As measured, O2Pb (P42/mnm) has a volume of 13.88 Å³/atom (diffraction).
Q: What does PET-MAD-S 1.6 (machine-learned potential) give for O2Pb [I4/m]?
A: The volume is 17.8 Å³ per atom.

Q: What does PBEsol give for Cl6CsHgTl [P312] (+2% axial strain in the [11-20] direction)?
A: The volume is 34.4 Å³ per atom.